DFT results

tetragonal Al2CS [P-4m2, tetragonal] by DFT-PBEsol (remark: without LO-TO splitting) -> highest zone-center phonon 713 cm⁻¹
AgAl2O3Br [Cm] by HSE12 -> volume 15.2 Å³ per atom
MgZnTe2 [R3m] by DFT-PBEsol -> calculated band gap 1.31 eV
trigonal Ga2AlAsSb2 [P3m1, trigonal], uniaxial [0001] strain of +1.5% by PET-OMat-S (machine-learned potential) -> lowest optical phonon at the zone centre (negative if imaginary) 44.01 cm⁻¹
tetragonal AgCuAsO4 [I-4, tetragonal] by DFT-HSE06 (remark: doubtful: it relaxed to a cell whose proportions differ from the given one's by over 8%) -> calculated band gap 2.76 eV
tetragonal NbZnPt2 [P4/mmm, tetragonal] by DFT-PBEsol -> bulk modulus 226 GPa
NaCl-type MgTe by B1WC -> calculated band gap 1.19 eV; vs experiment: MgTe (phase not stated): band gap 3.5 eV (approximate)
C15 NbCr2 [Fd-3m] by DFT (LDA) -> volume 13.2 Å³ per atom; vs experiment: volume 14.13 Å³/atom (diffraction)
cubic CdO [F-43m, cubic], P = 12 GPa by DFT-r2SCAN -> lattice constant a 4.943 Å, density 7.063 g/cm³, mean distance to the nearest neighbour 2.140 Å, shortest distance from Cd to its first shell of neighbours 2.140 Å, longest distance from Cd to its first shell of neighbours 2.140 Å, change in volume -8.649 %; vs experiment: CdO (Fm-3m) at ambient pressure: density 8 g/cm³
TaAl [I41/amd] by optB86b-vdW -> volume 16.7 Å³ per atom
Ni4AuGa3 [P4/mmm] by OFR2 (remark: doubtful: it includes the strain energy of another functional's geometry) -> formation energy -0.29 eV per atom
trigonal Si3C [P3m1, trigonal], P = 3 GPa by GFN1-xTB (tight binding) -> calculated band gap 0.00 eV